First-principles data

- Cu4O3 in I41/amd: DFT (PBE) a-axis length 5.942 Å, cell length c 9.855 Å [experiment: a = 5.837, c = 9.932 Å (paramelaconite)]
- BN in P-6m2: r²SCAN+rVV10 V/N 8.7 Å³/atom [experiment: BN (F-43m): volume = 5.91 Å³/atom (diffraction)]
- copper selenate (CuSeO₄) in Cmcm, no. 63: SevenNet-0 (machine-learned potential) formation energy from the elements -0.57 eV per atom [experiment: CuSeO4 (phase not stated): formation enthalpy = -114.36 kcal/mol (298 K)]
- Cd₂PCl(112̄0) surface in R3m, no. 160, 8.6 Å thick film: DFT (r2SCAN) IP 5.51 eV
- KFeCl4 in P21/c, S substituting for Cl (site 2 of 4), 1 in 16: DFT (PBEsol) computed HOMO-LUMO gap 0.378 eV
- 1T-platinum diselenide in P3̄m1, no. 164, ultrathin sheet, 2-layer stack: rVV10 energy of cleavage 0.54 J m⁻²
- BAs, O substituting for As in a sheet, 1 in 16: MACE-MPA-0 (machine-learned potential) energy of substitution -2.06 eV
- MoPb2 in P6422, (0001) surface, 5.0 Å film: DFT (PBEsol) mean distance to the closest neighbouring atom 2.767 Å, film thickness t from the outermost nuclear positions 2.934 Å, minimum atomic pair distance r_min 2.132 Å
- ZrSnSe₄ in P2/m, no. 10, ultrathin sheet, 1-layer: PBE+D3(BJ) work function Φ 5.82 eV
- VPd₃Ni₂Si₃ in Amm2, no. 38: DFT (PBE) magnetization M 0.14 μB/atom
- Al₆C₃SeS₂, thin film exposing the (101̄0) face, approximately 10 Å in thickness, {11-20}-oriented in the parent hexagonal frame, gallium in place of the outermost aluminum: DFT (PBE) computed VBM–CBM gap 1.48 eV
- Mg2TeS in P4/mmm: DFT (PBEsol) V/N 21.8 Å³/atom
- BiVC₂ in P3m1, no. 156, ultrathin sheet, 1-layer: PBE+D3(BJ) (remark: doubtful) work function Φ 4.29 eV
- rutile vanadium dioxide(001) surface, 4.2 Å thick film: PET-OMat-S (machine-learned potential) surface energy per unit area 1.67 J m⁻²
- Cd₆SSe₅ in P3m1, no. 156, neutral cadmium vacancy (site 6 of 6), 36-site supercell: DFT (PBEsol) (remark: doubtful) net μ_spin per cell 0.247 μB, largest on-site spin moment 0.024 μB
- ReAl₆ in Cmcm, no. 63: DFT (r2SCAN) N(E) within ~0.4 eV of EF 0.232 states/eV per atom
- AgTlTe in Pnma, (010) surface, 9.9 Å film: HSE06@PBE IP 5.18 eV
- Ga₃Al₃N₅P in P3m1, no. 156, neutral nitrogen vacancy (site 5 of 5), supercell size: 36 atoms, reference: pure elements: DFT (r2SCAN) formation energy E_f 3.90 eV
- C15 HfZn₂ in Fd3̄m, no. 227, neutral hafnium vacancy, 24-atom host supercell, Hf-rich regime: PET-OMat-S (machine-learned potential) formation energy E_f 2.07 eV
- Pb₄Te₂SSe in Pmmm, no. 47: DFT (r2SCAN) (remark: doubtful: the cell and its end members may not have kept one structure) mixing energy relative to Pb₄S₃Se and Pb₄Te₃Se in the Pmmm structure 49.30 meV per atom
- Cd₂HgS₂Te in P3m1, no. 156: DFT (PBEsol) Voigt–Reuss–Hill shear modulus 14.70 GPa, Hill-averaged Young's modulus 40.35 GPa, second-order elastic constant C11 76.80 GPa, second-order elastic constant C12 42.30 GPa, second-order elastic constant C13 37.56 GPa, second-order elastic constant C33 84.96 GPa
- Be3ZnSTeSe2 in Cm: DFT (PBEsol) computed VBM–CBM gap 1.63 eV
- Ta₃NbO₁₀ in Amm2, no. 38, neutral tantalum vacancy (site 2 of 3), 28-site supercell: DFT (PBEsol) average outward displacement of the defect's nearest neighbors -0.145 Å, displacement d_max of the most displaced host atom 0.866 Å
- CuPt-ordered In₂PAs in R3m, no. 160: PET-OMat-S (machine-learned potential) formation energy from the elements -0.23 eV per atom
- SiHfO₄(100) surface in P4/nbm, no. 125, 5.0 Å thick film: SevenNet-l3i5 (machine-learned potential) surface energy per unit area 0.62 J m⁻²
- Hf₅CN₄ in Immm, no. 71: PW91 N(E) within ~0.4 eV of EF 0.267 states/eV per atom
- zinc-blende InSb in F-43m, (110) surface, 4.7 Å film: DFT (PBE) mean distance to the closest neighbouring atom 2.827 Å, film thickness t from the outermost nuclear positions 2.988 Å, minimum atomic pair distance r_min 2.827 Å
- ZnSe in Imm2, P substituting for Se, under -0.75% of biaxial strain in the (110) plane, 1 in 16: DFT (PBEsol) a-axis length 3.957 Å, lattice constant b 3.990 Å, cell length c 5.596 Å, average distance from the dopant site to its 4 nearest neighbors 2.290 Å, ΔV_atom/V_atom -0.501 %
- C15 CaPd₂ in Fd3̄m, no. 227, cadmium on the palladium site, 1-in-16 replacement: DFT (PBEsol) N(E) within ~0.4 eV of EF 0.487 states/eV per atom
- PtSeTe(112̄0) surface in P3m1, no. 156, 9.8 Å thick film: DFT (PBE) work function Φ 4.96 eV
- tantalum carbide (TaC), thin film exposing the (112̄0) face, around 11 angstroms thick, outermost carbon swapped out for phosphorus: r²SCAN+SOC N(E) within ~0.2 eV of EF 0.664 states/eV per atom
- HfTaN2 in P-6m2: PET-OMAD-S (machine-learned potential) Voigt–Reuss–Hill shear modulus 149.6 GPa, Hill-averaged Young's modulus 380.0 GPa, second-order elastic constant C11 494.1 GPa, second-order elastic constant C12 169.0 GPa, second-order elastic constant C13 171.0 GPa, second-order elastic constant C33 473.5 GPa